As measured, unstrained GaN (2H, P63mc) has a band gap of 3.39 eV (direct). At the WC level, GaN (-1.2% biaxial strain parallel to (11-20)) shows a calculated direct band gap of 1.728 eV.
Measurements on unstrained AlSb (F-43m) find an electron mass of 0.3 m_e (mean value). At the PBE+D3 level, AlSb (+0.5% strain applied along the [111] axis) (remark: doubtful: the k-points may have missed a band edge, or a crossing of bands) shows a conduction-band effective mass of 0.35 m0.
Measurements on InAs (F-43m) find a volume of 27.79 Å³/atom (diffraction). At the CHGNet 0.3.0 (machine-learned potential) level, wurtzite InAs [P6_3mc, No. 186] shows a mean atomic volume of 29.7 Å³ per atom.
According to r²SCAN, Ta3Al3N8 [P-6, No. 174] has a conduction-band effective mass of 0.84 m0.
According to PBE, Co3RuGeSi3 [R3, No. 146] has a mean atomic volume of 11.9 Å³ per atom.
Experimentally, Cs2Te (Pnma) has a density of 4.3 g/cm³ (pycnometric). According to PBEsol, Cs2Te [P6_3/mmc, No. 194] has a unit-cell parameter a of 6.276 Å, a lattice constant c of 8.096 Å, a density ρ of 4.730 g/cm3, a mean nearest-neighbour distance of 3.765 Å and a smallest separation between any cesium atom and another atom of 3.624 Å.
At the PBEsol level, CrCdS2 [R3m, No. 160] (in the unit cell of CdCrSe2) shows a magnetization M of 1.00 μB per atom.
At the r²SCAN level, Zr3HfO8 [C2/m, No. 12] shows a heat of formation of -3.77 eV atom⁻¹.